Calculated properties

r²SCAN predicts that CoCuAl2 (Fm-3m) has a cell volume per atom of 12 Å³ per atom.

PET-OMat-S (machine-learned potential) gives Tl2HfCl4Br2 (C2/m) a cell volume per atom of 33 Å³ per atom.

Experimentally, Fe2O3 (R-3c) has a volume of 10.06 Å³/atom (diffraction). r²SCAN predicts that hematite (Fe2O3) has a cell volume per atom of 10 Å³ per atom.

MACE-MPA-0 (machine-learned potential) predicts that Ba2Zn2Se3S (Pm) has a cell volume per atom of 36 Å³ per atom.

r²SCAN predicts that Sn5CdSe6 (C2/m) has a cell volume per atom of 27 Å³ per atom.

MACE-MPA-0 (machine-learned potential) predicts that NaLuO2 (R-3m) has a cell volume per atom of 13 Å³ per atom.

r²SCAN predicts that BaMgAu (P4/nmm) has a cell volume per atom of 31 Å³ per atom.

GGA-PBEsol predicts that Ti3MoNi2 (P4/mmm) has a cell volume per atom of 14 Å³ per atom.

r²SCAN gives In4GaAs4Sb (Cm) a cell volume per atom of 28 Å³ per atom.

DFT-LDA predicts that ZnInAl10 (C2/m) has a cell volume per atom of 17 Å³ per atom.

GGA-PBEsol gives RhCo6Pd (Amm2) a cell volume per atom of 11 Å³ per atom.

r²SCAN gives Cr3MoFe2 (Amm2) (remark: doubtful) a cell volume per atom of 13 Å³ per atom.

DFT-LDA predicts that Pt3S3TeSe2 (Cm) has a cell volume per atom of 20 Å³ per atom.

r²SCAN predicts that Sr2PtH6 (Cmce) has a cell volume per atom of 12 Å³ per atom.

HSE predicts that NaLiZnTe2 (P3m1) has a cell volume per atom of 26 Å³ per atom.

Experimentally, Cu2HgSnSe4 (I-42m) has a volume of 24.25 Å³/atom (diffraction). GGA-PBEsol gives Cu2HgSnSe4 (Amm2) a cell volume per atom of 24 Å³ per atom.

r²SCAN predicts that Sc5SiSe4 (I4/m) has a cell volume per atom of 20 Å³ per atom.

PET-OMAD-S (machine-learned potential) gives Sc4Mo4B5C (P1) a cell volume per atom of 14 Å³ per atom.

As measured, AuCu3 (Pm-3m) has a volume of 13.08 Å³/atom (diffraction). EAM (force field) predicts that auricupride (AuCu3) has a cell volume per atom of 13 Å³ per atom.

GGA-PBEsol gives AlIn2N2P (Imm2) a cell volume per atom of 17 Å³ per atom.

MEAM (force field) gives MnFe4 (Fmmm) a cell volume per atom of 12 Å³ per atom.

MS-B86bl predicts that IrNi (I4_1/amd) has a cell volume per atom of 12 Å³ per atom.

HSE predicts that MnFe5Ni4 (Pmmm) (remark: doubtful) has a cell volume per atom of 12 Å³ per atom.

r2SCAN+rVV10 gives ZrSnPtSeS5 (Cm) a cell volume per atom of 22 Å³ per atom.

HSE gives Hg4PoTe3 (Pm-3m) a cell volume per atom of 29 Å³ per atom.

SevenNet-0 (machine-learned potential) gives RuNi2Cu2 (R-3m) a cell volume per atom of 12 Å³ per atom.

As measured, Li2GeO3 (Cmc21) has a volume of 10.66 Å³/atom (diffraction). r²SCAN predicts that Li2GeO3 (Imm2) has a cell volume per atom of 10 Å³ per atom.

rVV10 gives BiSbSe2Cl2 (Pm) a cell volume per atom of 30 Å³ per atom.

r²SCAN gives CaCuBi (P-62m) a cell volume per atom of 24 Å³ per atom.

PET-OMat-S (machine-learned potential) predicts that Y2Si3Ge3 (C2/m) has a cell volume per atom of 20 Å³ per atom.

Experimentally, SrCuSF (P4/nmm) has a volume of 16.94 Å³/atom (diffraction). r2SCAN+D4 predicts that SrCuSF (P4/nmm) has a cell volume per atom of 17 Å³ per atom.

r²SCAN predicts that IrAl3 (P6_3/mmc) has a cell volume per atom of 15 Å³ per atom.